DFT results

compound	symmetry	theory	remark	bulk over shear modulus	longitudinal sound speed [km/s]	transverse sound speed [km/s]	mean sound speed [km/s]	Debye temperature [K]	minimum lattice thermal conductivity [W/(m K)]	measured
Sc4Rh2PtAu	R-3m	r2SCAN	metallic, and in good metals electrons carry most of the heat	3.48	4.58	2.09	2.36	270	0.72	-
triclinic C7H8Br2	P-1, No. 2	r2SCAN+rVV10	-	3.03	2.62	1.25	1.41	185	0.55	-
CaW2O6	C2/m	r2SCAN+U	-	2.25	4.94	2.61	2.92	367	1.0	-
black As	-	r2SCAN+rVV10	-	1.77	3.27	1.85	2.06	214	0.47	As (rhombohedral, R-3m): Debye temperature 285 K
rhombohedral Bi2S3 (bismuth sulfide)	R-3c, No. 167	r2SCAN+rVV10	-	5.32	3.41	1.32	1.50	148	0.37	Bi2S3 (Pnma): longitudinal speed of sound 2.864 km/s, transverse speed of sound 1.6 km/s, mean speed of sound 1.781 km/s
cubic Mn-Ag-Au-Zn compound MnAgAuZn	F-43m, No. 216	r2SCAN	metallic, and in good metals electrons carry most of the heat	4.35	3.69	1.55	1.75	207	0.60	-
orthorhombic La-Mg-Al compound LaMg4Al2	Cmmm, No. 65	r2SCAN	metallic, and in good metals electrons carry most of the heat	1.56	5.60	3.29	3.65	378	0.82	-
orthorhombic Mn5Ge (manganese germanide)	Cmmm, No. 65	r2SCAN	metallic, and in good metals electrons carry most of the heat	1.44	4.50	2.70	2.99	370	0.95	-
trigonal InSn2Te3 (indium tin telluride)	P-3m1, No. 164	r2SCAN+rVV10	metallic, and in good metals electrons carry most of the heat	2.22	3.38	1.79	2.01	190	0.39	-
rhombohedral Sr3MgPdO6 (strontium magnesium palladium oxide)	R-3c, No. 167	r2SCAN	-	1.73	6.17	3.53	3.92	491	1.3	-
trigonal Ba2SrO3 (barium strontium oxide)	P-3m1, No. 164	r2SCAN	-	1.89	4.90	2.73	3.04	334	0.79	-
monoclinic Rb3Au3Cl8 (rubidium gold chloride)	C2/c, No. 15	r2SCAN+rVV10	-	2.98	2.43	1.17	1.32	130	0.29	-
BaFeF5	P21/c	r2SCAN+U	-	2.42	4.37	2.26	2.53	303	0.80	-
MnAl4	Cm	r2SCAN	metallic, and in good metals electrons carry most of the heat	1.37	7.04	4.28	4.73	575	1.4	-
cubic LaPdSb (lanthanum palladium antimonide)	F-43m, No. 216	r2SCAN+rVV10	-	2.38	4.17	2.16	2.42	243	0.54	-
monoclinic Y2RhSi2 (yttrium rhodium silicide)	C2/m, No. 12	r2SCAN	metallic, and in good metals electrons carry most of the heat	1.53	6.01	3.55	3.93	434	1.0	-